Simulation summary

DFT-HSE06 gives BaPbCdO2Br2 (space group Cm) a unit-cell edge length a of 12.43 Å, a b-axis lattice constant of 4.094 Å, a unit-cell edge length c of 8.059 Å, a D_calc of 6.134 g/cm3, an average distance from each atom to its closest neighbor of 2.453 Å and an angle β between the conventional lattice vectors a and c of 121.1 °. DFT (LDA) predicts that ZrGe (space group Fm-3m) has a formation energy of -0.84 eV atom⁻¹. DFT-r2SCAN predicts that Ga2Al2AsSb3 (space group P3m1) (under biaxial strain of +1% in the (11-20) plane) (remark: without LO-TO splitting) has a maximum zone-center phonon frequency (no LO-TO splitting) of 327 cm^-1. DFT-r2SCAN gives AuSbAs2 (space group I-42d) a density of states within about 0.2 eV of the Fermi energy of 0.187 states/eV per atom. SevenNet-l3i5 (machine-learned potential) gives BaMgAl3 (space group I-4m2) (-1% uniaxial strain along [100]) (remark: without LO-TO splitting) a maximum zone-center phonon frequency (no LO-TO splitting) of 270 cm^-1. PET-OMAD-S (machine-learned potential) predicts that tetragonal SiS2 has a volume of 21.8 Å^3/atom. When it is measured, the volume is 21.34 Å³/atom (diffraction). DFT-r2SCAN predicts that SrHg2As2 (space group R-3m) has a volume of 28.5 Å^3/atom. DFT-PBEsol gives VPt5 (space group Cmmm) (keeping the TiPt5 lattice) (remark: without LO-TO splitting) a maximum zone-center phonon frequency (no LO-TO splitting) of 210 cm^-1. MS2 predicts that Hf3MoIr2 (space group Cmmm) has a density of states within about 0.2 eV of the Fermi energy of 0.422 states/eV per atom. SevenNet-l3i5 (machine-learned potential) gives Mo2Ge (space group P-3m1) a volume of 15.5 Å^3/atom. HISS gives PtAg3 (space group P4/mmm) a theoretical Eg of 0.00 eV. DFT-PBEsol gives BaSrAgBi (space group F-43m) (under biaxial strain of +4.5% in the (111) plane) a theoretical Eg of 0.00 eV.